DFT results

Within DFT (PBE), Ge6HoMn8Y2 (space group Fmmm) is found to have an a of 5.465 Å, a b lattice parameter of 9.531 Å and a cell length c of 21.60 Å. GeN16Si11 (space group P1) (+2% axial strain in the [001] direction) was studied in r2SCAN meta-GGA, where its a equals 5.625 Å, its b lattice parameter equals 7.786 Å, its cell length c equals 7.938 Å, its mass per unit volume equals 3.360 g/cm3, its average nearest-neighbour interatomic distance equals 1.734 Å and its shortest N nearest-neighbour distance equals 1.717 Å. Al2AsGa2P3 (space group Amm2) was studied in DFT (PBEsol), where its a equals 3.897 Å, its b lattice parameter equals 7.792 Å, its cell length c equals 11.01 Å, its mass per unit volume equals 3.590 g/cm3, its average nearest-neighbour interatomic distance equals 2.373 Å and its shortest As nearest-neighbour distance equals 2.418 Å. Within r2SCAN meta-GGA, GeSi (space group C2/m) is found to have an a of 17.09 Å, a b lattice parameter of 3.925 Å, a cell length c of 7.841 Å, a mass per unit volume of 3.921 g/cm3, an average nearest-neighbour interatomic distance of 2.384 Å and a lattice parameter β (conventional cell) of 103.3 degrees. Within DFT (PBEsol), O10Ta3V (space group Pm) (under biaxial strain of -0.75% in the (100) plane) is found to have an a of 3.905 Å, a b lattice parameter of 3.755 Å, a cell length c of 12.60 Å, a mass per unit volume of 6.777 g/cm3, an average nearest-neighbour interatomic distance of 1.834 Å and a maximum distance from Ta to its first-shell neighbors of 2.213 Å. Within r2SCAN meta-GGA, Al2LaLuO6 (space group I-42m) is found to have an a of 5.257 Å, a cell length c of 7.528 Å, a mass per unit volume of 7.405 g/cm3, an average nearest-neighbour interatomic distance of 1.991 Å, a shortest La nearest-neighbour distance of 2.481 Å and a maximum distance from La to its first-shell neighbors of 2.859 Å. F5Mn2O15V8 (space group Amm2) was studied in PBE+U, where its a equals 15.29 Å, its b lattice parameter equals 6.403 Å and its cell length c equals 6.769 Å. Within r2SCAN meta-GGA, NbO4Ta (space group Pmmm) (-0.5% axial strain in the [010] direction) is found to have an a of 2.890 Å, a b lattice parameter of 6.967 Å, a cell length c of 7.005 Å, a mass per unit volume of 7.956 g/cm3, an average nearest-neighbour interatomic distance of 2.002 Å and a shortest Nb nearest-neighbour distance of 1.992 Å. AlGaIn2Sb4 (space group Pmm2) (+1.5% axial strain in the [010] direction) was studied in r2SCAN meta-GGA, where its a equals 4.490 Å, its b lattice parameter equals 9.119 Å, its cell length c equals 6.315 Å, its mass per unit volume equals 5.224 g/cm3, its average nearest-neighbour interatomic distance equals 2.725 Å and its shortest Al nearest-neighbour distance equals 2.693 Å. Ni6ScSi6 (space group P6/mmm) was studied in DFT (PBE), where its a equals 4.934 Å and its cell length c equals 7.590 Å. Within DFT (PBEsol), ZrTi3Si3Ge (space group Pm) is found to have an a of 5.078 Å, a b lattice parameter of 3.684 Å, a cell length c of 6.639 Å, a mass per unit volume of 5.237 g/cm3, an average nearest-neighbour interatomic distance of 2.523 Å and a lattice parameter β (conventional cell) of 90.61 degrees. Within DFT (PBEsol), Ag5CuSn2 (space group Pm) is found to have an a of 5.046 Å, a b lattice parameter of 4.704 Å, a cell length c of 5.895 Å, a mass per unit volume of 9.971 g/cm3, an average nearest-neighbour interatomic distance of 2.850 Å and a lattice parameter β (conventional cell) of 90.33 degrees. Within DFT (PBEsol), Ge3Si5 (space group Pmm2) is found to have an a of 3.911 Å, a b lattice parameter of 7.818 Å, a cell length c of 5.522 Å, a mass per unit volume of 3.524 g/cm3, an average nearest-neighbour interatomic distance of 2.380 Å and a shortest Ge nearest-neighbour distance of 2.399 Å. Within DFT (PBE), CaMoO6Sr2 (space group Fm-3m) (under 1.5 GPa pressure) is found to have an a of 8.290 Å, a mass per unit volume of 4.749 g/cm3, an average nearest-neighbour interatomic distance of 2.152 Å, a shortest O nearest-neighbour distance of 1.918 Å, a maximum distance from O to its first-shell neighbors of 1.918 Å and a (V − V_0)/V_0 of -1.254 %. Al2As2GaP (space group Immm) (under 2 GPa pressure) was studied in DFT (PBEsol), where its a equals 3.575 Å, its b lattice parameter equals 5.149 Å, its cell length c equals 11.23 Å, its mass per unit volume equals 4.890 g/cm3, its average nearest-neighbour interatomic distance equals 2.532 Å and its average Al-site bond length (6 nearest neighbors) equals 2.567 Å. Within PBE+D3(BJ), MoReS2Te2 (space group Pm) (at 8 GPa) is found to have an a of 5.621 Å, a b lattice parameter of 3.172 Å, a cell length c of 12.55 Å, a mass per unit volume of 8.952 g/cm3, an average nearest-neighbour interatomic distance of 2.468 Å and a shortest Re nearest-neighbour distance of 2.342 Å. C2CsLuO6 (space group C2/c) (-1% axial strain in the [100] direction) was studied in r2SCAN meta-GGA, where its a equals 8.914 Å, its b lattice parameter equals 9.834 Å, its cell length c equals 7.492 Å, its mass per unit volume equals 4.686 g/cm3, its average nearest-neighbour interatomic distance equals 1.549 Å and its shortest O nearest-neighbour distance equals 1.286 Å. Within DFT (PBE), Li2NbO6Ta (space group R-3) (under biaxial strain of +2.4% in the (0001) plane) is found to have an a of 5.335 Å, a cell length c of 13.63 Å, a mass per unit volume of 5.690 g/cm3, an average nearest-neighbour interatomic distance of 2.020 Å, a shortest O nearest-neighbour distance of 2.004 Å and a maximum distance from O to its first-shell neighbors of 2.086 Å. Within PBE+U, RbFePO4 (space group P21) is found to have an a of 9.128 Å, a b lattice parameter of 5.474 Å, a cell length c of 9.135 Å and a lattice parameter β (conventional cell) of 91.10 degrees. Experiment gives unstrained AgO (P21/c) a density of 7.5 g/cm³ (298 K). silver(I,III) oxide (AgO) (space group P42/mmc) (under biaxial strain of +1.6% in the (001) plane) was studied in DFT (PBEsol), where its a equals 3.278 Å, its cell length c equals 5.388 Å, its mass per unit volume equals 7.104 g/cm3, its average nearest-neighbour interatomic distance equals 2.122 Å, its shortest O nearest-neighbour distance equals 2.122 Å and its maximum distance from O to its first-shell neighbors equals 2.122 Å. Within PBE+D3(BJ), Ga2SeTe (space group P3m1) (under biaxial strain of +1.6% in the (0001) plane) is found to have an a of 4.001 Å, a cell length c of 15.95 Å, a mass per unit volume of 5.195 g/cm3, an average nearest-neighbour interatomic distance of 2.527 Å, a shortest Se nearest-neighbour distance of 2.546 Å and a maximum distance from Se to its first-shell neighbors of 2.547 Å. GeHgLi4O4 (space group C2/m) (under 6 GPa pressure) was studied in DFT (PBEsol), where its a equals 12.52 Å, its b lattice parameter equals 2.854 Å, its cell length c equals 5.709 Å, its mass per unit volume equals 6.103 g/cm3, its average nearest-neighbour interatomic distance equals 1.899 Å and its shortest Hg nearest-neighbour distance equals 1.993 Å. When MnRb2Se2 (Ibam) is measured, a = 7.352, b = 13.711, c = 6.574 Å (diffraction, on the paper's own axes). Within DFT (PBE), MnRb2Se2 (space group Ibam) (under biaxial strain of -1.2% in the (100) plane) is found to have an a of 7.472 Å, a b lattice parameter of 13.73 Å, a cell length c of 6.617 Å, a mass per unit volume of 3.756 g/cm3, an average nearest-neighbour interatomic distance of 2.935 Å and a shortest Mn nearest-neighbour distance of 2.571 Å. As measured, unstrained Nd2NiO4 (I4/mmm) has a = 3.854, c = 12.214 Å (diffraction). Within DFT (PBEsol), Nd2NiO4 (space group I4/mmm) (under biaxial strain of +1% in the (110) plane) is found to have an a of 3.837 Å, a cell length c of 11.98 Å, a mass per unit volume of 7.743 g/cm3, an average nearest-neighbour interatomic distance of 2.131 Å, a shortest Ni nearest-neighbour distance of 1.918 Å and a maximum distance from Ni to its first-shell neighbors of 1.918 Å. Within rev-vdW-DF2, S5Se3VW3 (space group P3m1) (under biaxial strain of +1% in the (0001) plane) is found to have an a of 3.249 Å, a cell length c of 25.00 Å, a mass per unit volume of 7.264 g/cm3, an average nearest-neighbour interatomic distance of 2.450 Å, a shortest V nearest-neighbour distance of 2.346 Å and a maximum distance from V to its first-shell neighbors of 2.502 Å. WCrO6 (space group P4/mmm) (at 3 GPa) was studied in DFT (PBEsol), where its a equals 3.710 Å, its cell length c equals 7.339 Å, its mass per unit volume equals 5.454 g/cm3 and its average nearest-neighbour interatomic distance equals 1.826 Å. TaWS2Te2 (space group Cm) (+2% uniaxial strain along [010]) was studied in r2SCAN+D3(BJ), where its a equals 13.00 Å, its b lattice parameter equals 3.502 Å, its cell length c equals 5.934 Å, its mass per unit volume equals 8.499 g/cm3, its average nearest-neighbour interatomic distance equals 2.532 Å and its shortest W nearest-neighbour distance equals 2.419 Å. BiLiMg (space group P4/nmm) was studied in DFT (PBEsol), where its a equals 4.324 Å, its cell length c equals 7.296 Å, its mass per unit volume equals 5.849 g/cm3 and its average nearest-neighbour interatomic distance equals 2.885 Å. AlAs2Ga2Sb (space group Imm2) (+2.25% axial strain in the [100] direction) was studied in r2SCAN meta-GGA, where its a equals 4.220 Å, its b lattice parameter equals 4.130 Å, its cell length c equals 17.31 Å, its mass per unit volume equals 4.823 g/cm3, its average nearest-neighbour interatomic distance equals 2.514 Å and its shortest Sb nearest-neighbour distance equals 2.624 Å. Within r2SCAN meta-GGA, HgP2Ru (space group R3m) (under 1.5 GPa pressure) is found to have an a of 3.819 Å, a cell length c of 19.36 Å, a mass per unit volume of 7.406 g/cm3, an average nearest-neighbour interatomic distance of 2.283 Å, a shortest Hg nearest-neighbour distance of 2.500 Å and a maximum distance from Hg to its first-shell neighbors of 2.553 Å. Measurements on MnBr2 (CdI2 type, P-3m1) find a density of 4.385 g/cm³ (298 K, pycnometry in toluene). MnBr2 (space group C2/m) was studied in rev-vdW-DF2, where its a equals 6.625 Å, its b lattice parameter equals 3.824 Å, its cell length c equals 6.208 Å, its mass per unit volume equals 4.535 g/cm3, its average nearest-neighbour interatomic distance equals 2.674 Å and its lattice parameter β (conventional cell) equals 90.24 degrees. Ag3AsCa3PSb (space group P-6) (under biaxial strain of +1% in the (0001) plane) was studied in DFT (PBEsol), where its a equals 7.229 Å, its cell length c equals 4.271 Å, its mass per unit volume equals 5.768 g/cm3, its average nearest-neighbour interatomic distance equals 2.810 Å, its shortest Sb nearest-neighbour distance equals 2.824 Å and its maximum distance from Sb to its first-shell neighbors equals 3.123 Å.